We ran PET-OMat-S (machine-learned potential) on ordered Hg0.75Zn0.25Se0.5Te0.5 (Pmm2, #25) and found that its shear modulus (Hill average) is 15.39 GPa, its Young's modulus (Hill average) is 40.81 GPa, its Poisson's ratio (Hill average) is 0.326, its longitudinal speed of sound in a polycrystal is 2.911 km/s, its transverse speed of sound in a polycrystal is 1.478 km/s and its elastic Debye temperature is 155.6 K.

We ran rVV10 on GeAsSe (Pnna, #52) (+2.25% uniaxial strain along [010], other dimensions held) and found that its lowest optical phonon at the zone centre (negative if imaginary) is 22.25 cm⁻¹.

We ran PBEsol+D3 on AgAuAl2O4 (silver gold aluminum oxide) (P-6m2, #187) and found that its lowest optical phonon at the zone centre (negative if imaginary) is 27.71 cm⁻¹.

When Ba2Ca2Ag4As3P (Cm) is calculated with r²SCAN, the energy of formation is -0.90 eV/atom.

When intermetallic La2IrAg (R3m, #160) is calculated with vdW-DF, the theoretical band gap is 0.00 eV.

We ran MACE-MPA-0+D3(BJ) (machine-learned potential) on K4AuI2Cl (P2/m, #10) and found that its shear modulus (Hill average) is 6.83 GPa, its Young's modulus (Hill average) is 17.94 GPa, its Poisson's ratio (Hill average) is 0.313, its longitudinal speed of sound in a polycrystal is 2.669 km/s, its transverse speed of sound in a polycrystal is 1.393 km/s and its elastic Debye temperature is 138.2 K.

We ran HSE on ordered CaHf0.5Zr0.5Sb0.5P1.5 (Pm, #6) and found that its density of states within about 0.4 eV of the Fermi level is 0.121 states/eV per atom and its energy of mixing from Ca2HfZrSb4 and Ca2HfZrP4 in the P2/m structure is 47.24 meV/atom.

When AcAgOSe (P4/nmm, #129) (+1.5% biaxial strain in the (110) plane) is calculated with GGA-PBEsol, the theoretical smallest direct gap is 0.915 eV.

When TiTaNbRu3 (P3m1) is calculated with r²SCAN, the resistivity times mean free path, ρλ (along c) is 7.645 10⁻¹⁶ Ω m².

When ordered CaMgAu2Al0.5Ga0.5 (C222, #21) (-4.5% biaxial strain in the (010) plane) is calculated with r²SCAN (remark: without LO-TO splitting), the top optical phonon is 359 cm-1.

We ran HSE on LiTi2As3 (lithium titanium arsenide) (P-4m2, #115) and found that its theoretical band gap is 0.00 eV.

We ran GGA-PBEsol on intermetallic Ba2PtCu (R3m, #160) and found that its elastic constant C13 is 6.58 GPa, its elastic constant C33 is 21.46 GPa, its elastic constant C44 is 2.64 GPa, its Drude plasma energy (mean over directions) is 3.229 eV, its Drude plasma energy (in the basal plane) is 3.285 eV and its Drude plasma energy (along c) is 3.115 eV.

We ran DFT-LDA on Ba2CuSi (barium copper silicide) (R3m, #160) and found that its density of states within about 0.2 eV of the Fermi level is 0.689 states/eV per atom and its mean Fermi velocity is 3.595 10⁵ m/s.

When WTiSi2 (tungsten titanium silicide) (P4mm, #99) is calculated with HSE, the volume is 14.2 Å³/atom.

When Ga5PBi2Sb2 (R3m, #160) is calculated with PET-OMAD-S (machine-learned potential), the energy of formation is -0.05 eV/atom.

When Sb4O2S2TeSe (Cm, #8) is calculated with r²SCAN+D3(BJ), the lowest optical phonon at the zone centre (negative if imaginary) is 22.15 cm⁻¹.

We ran rev-vdW-DF2 on LiMgPtSb (lithium magnesium platinum antimonide) (F-43m, #216) and found that its volume is 17.2 Å³/atom.

We ran PET-MAD-S 1.6 (machine-learned potential) on RaMg2S2O (Immm, #71) (remark: without LO-TO splitting) and found that its top optical phonon is 695 cm-1.

When intermetallic V3Al (Pm-3n, #223) is calculated with mBEEF, the density of states within about 0.2 eV of the Fermi level is 1.127 states/eV per atom, the spin polarisation near the Fermi level is -30.18 % and the largest spin moment on one atom is 0.523 μB.

When ordered ZnSe0.5Te0.5 (I-42d, #122) is calculated with r²SCAN, the mean electronic relative permittivity is 7.205 and the long-wavelength refractive index (mean over directions) is 2.684.

We ran SevenNet-0 (machine-learned potential) on Cu3BiSe4 (I-42m) and found that its energy of formation is -0.19 eV/atom.

When MgTe (F-43m) is calculated with MACE-MPA-0+D3(BJ) (machine-learned potential), the volume is 32.8 Å³/atom. Measurements on MgTe (P63mc) find a volume of 32.42 Å³/atom (diffraction).

When Pb2CdSnTe4 (lead cadmium tin telluride) (R3m, #160) is calculated with optB88-vdW, the mean electron mass is 0.17 m_e.

We ran GGA-PBEsol on ordered KInSi1.5Ge0.5O6 (P1, #1) (remark: doubtful: two programs disagree under PBEsol) and found that its hole mass (harmonic mean over directions) is 3.330 m_e.